Formula  Space group  System  experimental value  Functional  Result
ScCuGe  F-43m  -  -  r²SCAN  volume 17 Å³ per atom
CuBe2BS4  P-42m  (110) surface  -  r²SCAN  surface energy 0.5 J/m²
BaPbLa₂Ga₂O₈  P2₁  temperature: 300  -  HSE  lattice thermal conductivity in HSE06 at 300 K in the best direction 1.34 W/(m K); mean lattice thermal conductivity with one isotope of each element at 300 K by the Boltzmann equation in HSE06 1.30 W/(m K); share of the heat-carrying phonons' scattering that is by four-phonon collisions at 300 K by the Boltzmann equation in HSE06 10.2 %; free path beyond which half of the heat is carried at 300 K by the Boltzmann equation in HSE06 23.1 nm; lattice thermal conductivity along a at 300 K by the Boltzmann equation in HSE06 1.32 W/(m K); lattice thermal conductivity along b at 300 K by the Boltzmann equation in HSE06 1.30 W/(m K)
B3 BeTe  -  -  -  HSEsol  volume 22 Å³ per atom
KCa₃GaAl₂Ge₃O₁₄  P1  -  -  the Bethe-Salpeter equation (on r2SCAN's bands)  binding energy of the lowest singlet exciton by the Bethe-Salpeter equation 0.723 eV; best-polarised oscillator strength of the first bright exciton 0.5 per nm³; total oscillator strength of the first bright exciton 0.17 per nm³; separation of the lowest singlet from the first that isn't dark 0.000 meV; height of the first bright exciton above the lowest singlet 0.000 meV
monoclinic Sm₂O₃  -  -  shear modulus 54.8 GPa (polycrystal, room-temperature moduli extrapolated linearly to zero porosity), Young's modulus 150 GPa (polycrystal, fit of published measurements to zero porosity and 0 degC)  r²SCAN  shear modulus 60 GPa; Young's modulus 158 GPa
Zn₃P₂O₈  C2/c  temperature: 300  -  Boltzmann equation in PET-MAD, on a structure that the potential relaxed and DFT didn't  share of the lattice thermal conductivity that is tunnelling between modes at 300 K by the Boltzmann equation in a learned potential 17.08 %; share of the heat-carrying phonons' scattering that is by four-phonon collisions at 300 K by the Boltzmann equation in a learned potential 27.8 %; free path beyond which half of the heat is carried at 300 K by the Boltzmann equation in a learned potential 11.9 nm; lattice thermal conductivity along a at 300 K by the Boltzmann equation in a learned potential 2.06 W/(m K); lattice thermal conductivity along b at 300 K by the Boltzmann equation in a learned potential 2.08 W/(m K); lattice thermal conductivity along c at 300 K by the Boltzmann equation in a learned potential 1.53 W/(m K)
Lu₃YC₃  R3c  -  -  HSE  calculated least direct gap 1.18 eV
Ca₂Pt₃O₈  R3̄m  -  -  r2SCAN, Reuss's bound at 300 K  Reuss bulk modulus at 300 K by r2SCAN 125.9 GPa
Y₃Ge₇  Cmmm  -  -  r²SCAN  width of the hyperbolic range of photon energy 0.00 eV; chroma C* 3; lightness L* 83; redness a* 2; yellowness b* 1; least plasma energy over polarisations 2.74 eV
Cs₃CuSiTe₃Se  Cm  temperature: 300  -  HSE  lattice thermal conductivity in its best direction at 300 K by the Boltzmann equation in HSE06 0.39 W/(m K); mean lattice thermal conductivity with one isotope of each element at 300 K by the Boltzmann equation in HSE06 0.27 W/(m K); share of the heat-carrying phonons' scattering that is by four-phonon collisions at 300 K by the Boltzmann equation in HSE06 16.5 %; free path beyond which half of the heat is carried at 300 K by the Boltzmann equation in HSE06 7.9 nm; lattice thermal conductivity along a at 300 K by the Boltzmann equation in HSE06 0.25 W/(m K); lattice thermal conductivity along b at 300 K by the Boltzmann equation in HSE06 0.19 W/(m K)
NiSi₂  Fm3̄m  -  volume 13.17 Å³/atom (diffraction)  r²SCAN  volume 13 Å³ per atom
Pt₈Te  I4/mmm  -  -  r2SCAN, from the optical spectrum  plasma energy of the free electrons 4.66 eV
Sc₃ZnN(1 0 0)  Pm3̄m  -  -  GGA-PBEsol  surface energy 1.4 J/m²
Cs₂LiTaO₄  Pm3̄n  -  -  PBE0, of the electrons alone, at long wavelengths  birefringence 0.000; refractive index 1.532
LiMg2AlS4  I-42m  temperature: 300  -  r²SCAN  lattice thermal conductivity in its best direction at 300 K by the Boltzmann equation in r2SCAN 21.09 W/(m K); mean lattice thermal conductivity with one isotope of each element at 300 K by the Boltzmann equation in r2SCAN 18.83 W/(m K); share of the heat-carrying phonons' scattering that is by four-phonon collisions at 300 K by the Boltzmann equation in r2SCAN 9.5 %; free path beyond which half of the heat is carried at 300 K by the Boltzmann equation in r2SCAN 102.4 nm; lattice thermal conductivity along a at 300 K by the Boltzmann equation in r2SCAN 17.08 W/(m K); lattice thermal conductivity along b at 300 K by the Boltzmann equation in r2SCAN 17.08 W/(m K)